| formula | symmetry | case | theory | remark | result | observed |
|---|---|---|---|---|---|---|
| monoclinic ZnRu2Sr6O12 | C2/m | -2.4% biaxial strain in the (001) plane | PBEsol | - | a-axis lattice constant 16.04 Å; unit-cell edge length b 5.343 Å; unit-cell parameter c 6.974 Å; mass density 5.930 g/cm^3; mean distance to the closest neighbouring atom 2.100 Å; shortest bond length from Sr to its first coordination sphere 2.377 Å | - |
| Cs5Cl3Br2 | Immm | - | PET-OMat-S (machine-learned potential) | without LO-TO splitting | highest phonon wavenumber at q = 0 (without LO–TO splitting) 119 1/cm | - |
| Sn2TiZrS8 | - | nanosheet, +1.5% biaxial strain in its plane | r2SCAN | - | VBM depth below vacuum 6.99 eV | - |
| monoclinic Ta2ScLaO8 | Cm | +2% biaxial strain in the (001) plane | MACE-MPA-0 (machine-learned potential) | - | volume 14.3 Å3/atom | - |
| monoclinic Sn2Cu3Ag3 | Pm | -1.5% biaxial strain in the (001) plane | PBEsol | - | longest center-to-vertex distance in the Sn coordination polyhedron 2.977 Å; strain component in the direction normal to (001) 1.746 % | - |
| orthorhombic Ge2N2O | Cmc21 | - | MACE-MPA-0 (machine-learned potential) | - | enthalpy of formation -0.64 eV per atom | - |
| 2H-WTe2 | P63/mmc | -4.5% biaxial strain in the (0001) plane | rev-vdW-DF2 | - | volume 24.0 Å3/atom | - |
| trigonal Al2Ti3V3C4 | P3m1 | +2.25% shear strain between [0001] and [1-100] | TPSS | - | near-Fermi-level density of states (DOS, window half-width ≈ 0.4 eV) 0.437 states/eV per atom | - |
| MgZnO2 | P3m1 | +3% biaxial strain in the (0001) plane, other dimensions held | HSE06@PBE | - | theoretical bandgap energy 3.39 eV | MgZnO2 (alloy, P63mc): band gap = 4.5 eV (film) |
| tetragonal Ni2BaP2 | I4/mmm | -2% biaxial strain in the (001) plane | LDA | - | theoretical bandgap energy 0.00 eV | unstrained Ni2BaP2 (I4/mmm): band gap = 0 eV (a metal, no gap) |
| monoclinic YSc3B2N6 | Cm | - | MACE-MPA-0 (machine-learned potential) | - | lowest ω_opt(Γ) (< 0 if imaginary) -30.53 1/cm | - |
| Nb3MoS7Se | P3m1 | +0.5% biaxial strain in the (0001) plane | GFN1-xTB (tight binding) | - | near-Fermi-level density of states (DOS, window half-width ≈ 0.4 eV) 0.744 states/eV per atom; strain energy per atom 0.510 meV per atom; mean biaxial stress (tension positive) 0.717 GPa | - |
| tetragonal Ni5PtMn4 | P4/mmm | - | r2SCAN | - | total magnetic moment per atom 1.94 Bohr magnetons per atom | - |
| orthorhombic AlScYN3 | Imm2 | -1.2% uniaxial strain along [001] | PET-OMAD-S (machine-learned potential) | - | volume 11.3 Å3/atom | - |
| tetragonal TeMoS6 | P4/mmm | at 5 GPa | PBEsol | - | near-Fermi-level density of states (DOS, window half-width ≈ 0.2 eV) 0.613 states/eV per atom | - |
| Pb3ZnSe4 | P3m1 | - | PBEsol | - | theoretical minimum direct energy gap 1.226 eV | - |
| delta′-dititanium nitride | - | - | WC | - | near-Fermi-level density of states (DOS, window half-width ≈ 0.2 eV) 0.416 states/eV per atom | - |
| rhombohedral zinc silicon nitride (ZnSiN2) | R3m | -2.4% biaxial strain in the (0001) plane | PBEsol | - | lowest ω_opt(Γ) (< 0 if imaginary) 159.2 1/cm | - |
| InAlO3 | R32 | -0.75% biaxial strain in the (11-20) plane | PBE+D3(BJ) | - | average electron effective mass 0.25 m_e | - |
| hexagonal Ni4Mo3W | P-6m2 | on the lattice of WMo3Ru4 | PBE | - | mean distance to the closest neighbouring atom 2.737 Å; Ni-site bond length averaged over the 12 nearest neighbours 2.758 Å | - |
| modderite (cobalt arsenide) | - | -3% biaxial strain in the (001) plane | PBE | - | longest center-to-vertex distance in the As coordination polyhedron 2.523 Å; strain component in the direction normal to (001) 3.343 % | - |
| cubic nickel (Ni) | Fm-3m | - | LDA | - | near-Fermi-level density of states (DOS, window half-width ≈ 0.2 eV) 1.618 states/eV per atom; mean carrier speed at the Fermi energy 2.917 10⁵ m/s; spin polarisation of the electronic states near the Fermi level -78.26 %; largest atomic spin magnetic moment 0.619 Bohr magnetons; VRH shear modulus G 115.0 GPa; Young's modulus (Voigt–Reuss–Hill average) 300.5 GPa | ordered moment = 0.62 μB (for Ni, neutron scattering), shear modulus = 76 GPa (fcc), Young's modulus = 214 GPa (cold drawn) |
| hieratite (potassium hexafluorosilicate) | - | +3% uniaxial strain along [111] | r2SCAN | - | lowest ω_opt(Γ) (< 0 if imaginary) 53.00 1/cm; ⟨ε_∞⟩ 1.851; long-wavelength refractive index n_∞ averaged over polarisation directions 1.361; optical anisotropy Δn (n_e − n_o) -0.001 | unstrained K2SiF6 (I1_1 type, Fm-3m): refractive index = 1.3391 (at 589 nm) |
| cubic barium zirconate | - | - | RPBE | - | enthalpy of formation -3.33 eV per atom | formation enthalpy = -1779.5 kJ/mol (298 K) |